Computed values

In₄Ga₂PSb₅ in P3m1, No. 156; PET-OMAD-S (machine-learned potential) (remark: without LO-TO splitting); maximum zone-center phonon frequency (no LO-TO splitting): 319 cm-1
HfZrTi₂N₂ in P2₁, No. 4, (010) in-plane biaxial strain of -1.2%; PET-OMat-S (machine-learned potential); elastic strain energy: 4.213 meV per atom; direction-averaged in-plane stress σ_ip (positive for tension): -2.086 GPa
Mn₂Ni₄InSb in R3̄m, No. 166, (0001) in-plane biaxial strain of -0.5%; PET-OMat-S (machine-learned potential); elastic strain energy: 0.566 meV per atom; direction-averaged in-plane stress σ_ip (positive for tension): -1.323 GPa
LiInO2 in I41/amd, -2% uniaxial strain along [001]; HSE06@PBE; calculated E_gap: 3.4 eV [observed: unstrained LiInO2 (tetragonal, I41/amd): band gap 4.0 eV (powder, UV-vis diffuse reflectance)]
HfZr₂VO₈ in Amm2, No. 38; r2SCAN+rVV10; magnetization M: 0.1 μB per atom
WSbBr in P6̄m2, No. 187, keeping the WAsBr lattice; PBE+D3(BJ); electronic DOS in a window of about ±0.2 eV centered on the Fermi energy: 0.700 states/eV per atom
rhombohedral BaTiO₃, (0001) in-plane biaxial strain of -1.6%; LDA; elastic strain energy: 8.162 meV per atom; direction-averaged in-plane stress σ_ip (positive for tension): -6.960 GPa
IrPtO₄ in Pmmm, No. 47; PBE; largest Pt–ligand distance in the first coordination shell: 2.032 angstrom
CdHgSe2 in P3m1, +2.4% uniaxial strain along [1-100]; optB88-vdW; elastic strain energy: 1.709 meV per atom; applied uniaxial stress (σ > 0 for tension): 0.789 GPa
CoNiCu2 in Pmm2, +0.5% uniaxial strain along [001]; LDA; electronic DOS in a window of about ±0.2 eV centered on the Fermi energy: 1.103 states/eV per atom; mean Fermi velocity ⟨v_F⟩: 2.400 10⁵ m/s; electron spin polarization in an energy window around E_F: -64.26 %; maximum local spin moment: 1.644 μ_B
rhombohedral B₁₃N₂, under 8 GPa pressure; PBEsol; V/N: 7 Å³ per atom [observed: B13N2 (R-3m) at ambient pressure: volume 7.00 Å³/atom (297 K, diffraction)]
MgZn₅O₆ in Cm, No. 8, ε_biax = -2.25% in the (001) plane, all other strains zero; MACE-MPA-0+D3(BJ) (machine-learned potential); elastic strain energy: 12.13 meV per atom; direction-averaged in-plane stress σ_ip (positive for tension): -7.457 GPa
MgZnO₂ in P3m1, No. 156, (0001) in-plane biaxial strain of +2%; PBE; V/N: 12 Å³ per atom
PtAl₂ in P4/mmm, No. 123; revPBE; V/N: 18 Å³ per atom [observed: PtAl2 (Fm-3m): volume 17.20 Å³/atom (diffraction)]
GeC7 in P-43m; GW (G0W0@PBE); calculated E_gap: 3.5 eV
Mg₂ZrGeO₆ in R3, No. 146; mBJ; electron band mass: 0.91 m_0
Y₃Sc₃InN₇ in R3m, No. 160, [0001] axis strained uniaxially by +3%; PET-OMat-S (machine-learned potential); V/N: 13 Å³ per atom
delta-VN; GFN1-xTB (tight binding); Hill shear modulus: 46.44 GPa; polycrystalline Young's modulus (Hill): 126.9 GPa; single-crystal elastic constant C11: 209.0 GPa; single-crystal elastic constant C12: 133.2 GPa; single-crystal elastic constant C44: 53.21 GPa; ν_H: 0.366 [observed: shear modulus 142 GPa (NaCl type), Young's modulus 357 GPa (NaCl type); VN (Fm-3m): C12 135 GPa (film, line-focus acoustic microscopy), C44 133 GPa (film, line-focus acoustic microscopy), Poisson's ratio 0.256 (film, VRH average of measured elastic constants); VN (cubic, Fm-3m): C11 537 GPa (epitaxial single-crystal film on MgO(001), 2.6 um thick, SAW velocity directional variation)]
CdI2, sheet; HSE06; E_vac − E_CBM: 3.8 eV
luzonite-type In₃GaAs₄ in P4̄3m, No. 215, [110] axis strained uniaxially by -3%; LDA; V/N: 26 Å³ per atom
InGa₂AlO₆ in Cm, No. 8, under 6 GPa pressure; PW91; electron band mass: 0.24 m_0
GaAlP₂ in P3m1, No. 156, keeping the GaAlAs₂ lattice; PBE+D3(BJ); lowest optical-branch frequency at the BZ center (negative for an imaginary mode): 97.08 cm-1
InGaN₂ in Pmn2₁, No. 31, (001) in-plane biaxial strain of +1%; GFN1-xTB (tight binding); V/N: 15 Å³ per atom
TiSiC2 in P3m1; PBE; lattice constant a: 3.197 angstrom; lattice constant c: 16.01 angstrom; crystal density: 3.514 g/cc; mean nearest-neighbour (NN) spacing: 1.949 angstrom